Calculated properties

According to DFT-PBEsol, Ta3VO10 (space group Pm, monoclinic) (at 5 GPa) has a harmonic mean of the directional hole effective masses of 2.641 m0.
At the MACE-MPA-0 (machine-learned potential) level, B6N5P (space group Cm, monoclinic) shows an atomic volume of 6.9 Å3/atom.
According to DFT-PBEsol, MnPdF4 (space group Cmmm, orthorhombic) (AFM stacking of FM (110) layers) has a net magnetic moment μ of 0.00 Bohr magnetons per atom.
At the PBE+U level, GdRhZn (space group Pnma) shows an atomic volume of 19.6 Å3/atom.
At the DFT-HSE06 level, Ba2HfTiO6 (space group P4/mmm, tetragonal) (at 8 GPa) shows a computed lowest direct band-gap energy E_dir of 3.916 eV.
According to DFT-r2SCAN, Ge4S2SeTe (space group Pm, monoclinic) (remark: doubtful: it includes the strain energy of another functional's geometry) has a heat of formation of -0.14 eV/atom.
According to DFT-PBEsol, HgGeO3 (space group R32, rhombohedral) (at 6 GPa) has an a-axis length of 5.454 Å, a lattice parameter c of 13.23 Å, a ρ_calc of 9.391 g cm⁻³, an average nearest-neighbour interatomic distance of 1.971 Å, a minimum first-shell distance around Hg of 2.171 Å and a first-shell Hg bond distance (max.) of 2.171 Å.
According to revTPSS, ordered Sn0.5Ge0.5 (space group C2/m, monoclinic) has an atomic volume of 22.5 Å3/atom.
At the DFT-PBE level, ordered Sn0.25Ge0.75O2 (space group Pmmm, orthorhombic) (under biaxial strain of +1.5% in the (001) plane) shows a me* of 0.15 m0.
According to PBEsol+SOC, LaB6 (space group Pm-3m, cubic) has a lowest q = 0 optical phonon frequency ν_opt (minus sign if imaginary) of 186.3 1/cm.
At the PET-OMAD-S (machine-learned potential) level, W2PtSi3 (space group Cm, monoclinic) shows a lowest q = 0 optical phonon frequency ν_opt (minus sign if imaginary) of 94.16 1/cm.
According to DFT-PBE, ordered In0.75Ga0.25N (space group P3m1, trigonal) has an atomic volume of 15.0 Å3/atom.
At the PBE+D3(BJ) level, ordered InSe0.5S0.5 (space group P-6m2, hexagonal) shows an atomic volume of 27.8 Å3/atom.
At the DFT-PBEsol level, RuAl2 (space group I4/mmm) (+1% uniaxial strain along [100]) shows an energy difference ΔE with respect to the unstrained lattice of 0.908 meV atom⁻¹ and a uniaxial stress (tension positive) of 2.316 GPa.
At the DFT-PBEsol level, L11 CoPt (space group R-3m) shows a density of states within about 0.2 eV of the Fermi energy of 1.032 states/eV per atom, an average Fermi velocity of 4.035 10⁵ m/s, a DOS spin polarization near EF of -64.53 %, a largest single-site spin moment (m_max) of 1.853 Bohr magnetons and a relative energy E_rel vs. the CsCl-type polymorph of -137.1 meV atom⁻¹. Experiment gives CoPt (P4/mmm) an ordered moment of 1.7 μB (powder, for Co, neutron diffraction).
At the EAM (force field) level, WMoCuAl5 (space group P4/mmm, tetragonal) shows a C44 of 44.85 GPa.
According to DFT-PBEsol, SiC (space group P3m1, trigonal) ((10-10)-plane biaxial strain: +2.4%, cell clamped out of plane) has a lowest q = 0 optical phonon frequency ν_opt (minus sign if imaginary) of 160.5 1/cm, an average electronic part of the relative permittivity of 7.280 and a n∞ (orientational average) of 2.698. In the lab, unstrained SiC (F-43m) shows an electronic permittivity of 6.52. In the lab, unstrained SiC (moissanite, P63mc) shows a refractive index of 2.69 (single crystal).
According to r2SCAN+D3(BJ), HfZrTa2Se8 (space group P2/m) (+1.5% biaxial strain in the (001) plane) has a first-shell Zr bond distance (max.) of 2.693 Å and an out-of-plane strain ε⊥ for the (001) orientation of -0.680 %.
According to rev-vdW-DF2, a nanosheet of YOBr (in the unit cell of SbOBr) has an E_vac − E_VBM of 7.35 eV.
At the optB88-vdW level, GaAl2BN4 (space group Cm, monoclinic) (remark: doubtful: it includes the strain energy of another functional's geometry) shows a heat of formation of -0.85 eV/atom.
At the GW (G0W0 from PBE) level, NaCl-type CsCl shows a computed lowest direct band-gap energy E_dir of 7.497 eV. In the lab, CsCl (Pm-3m) shows a band gap of 8.0 eV.
At the GFN1-xTB (tight binding) level, Ti5SiN8 (space group F-43m, cubic) (under biaxial strain of +1% in the (001) plane) shows an energy difference ΔE with respect to the unstrained lattice of 1.517 meV atom⁻¹ and a mean in-plane stress σ∥ (positive = tensile) of 2.592 GPa.
According to DFT-r2SCAN, LiZrNbAu (space group Pmm2, orthorhombic) has a density of states within about 0.2 eV of the Fermi energy of 0.740 states/eV per atom.
At the DFT-PBEsol level, InPbSi (space group P63/mmc) shows a lowest q = 0 optical phonon frequency ν_opt (minus sign if imaginary) of 14.91 1/cm.
According to HSEsol, ordered Sc0.5In0.5N (space group P3m1, trigonal) has a computed lowest direct band-gap energy E_dir of 2.446 eV.
At the MACE-MPA-0 (machine-learned potential) level, SnGe2SeTe2 (space group P3m1, trigonal) shows an incompressibility of 30 GPa.
According to DFT-PBE, CuSe (space group Cmcm, orthorhombic) ([001] axis strained uniaxially by +1.5%) has an atomic volume of 20.5 Å3/atom. Measurements on unstrained CuSe (P63/mmc) find a volume of 19.31 Å³/atom (diffraction).
According to DFT (LDA), Li2TiWO6 (space group P4/mmm) (remark: doubtful: it includes the strain energy of another functional's geometry) has a heat of formation of -2.65 eV/atom.
At the rSCAN level, a nanosheet of NiSBr (+6% uniaxial strain along the shortest lattice vector) shows a density of states within about 0.2 eV of the Fermi energy of 0.646 states/eV per atom.
According to PET-OMat-S+D3(BJ) (machine-learned potential), Li8GeO6 (space group R-3, rhombohedral) (under biaxial strain of +0.8% in the (0001) plane) has an energy difference ΔE with respect to the unstrained lattice of 0.760 meV atom⁻¹ and a mean in-plane stress σ∥ (positive = tensile) of 1.866 GPa.
At the DFT-PBE level, a nanosheet of ordered MoSe1.5Te0.5 (remark: doubtful) shows an EA of 4.07 eV.
According to PET-OMAD-S (machine-learned potential), Zn5In (space group R32, rhombohedral) has a Voigt–Reuss–Hill shear modulus of 22.49 GPa, a Hill Young's modulus EH of 60.59 GPa, a C11 of 117.6 GPa, a C12 of 73.04 GPa, a C13 of 47.17 GPa and a C33 of 67.02 GPa.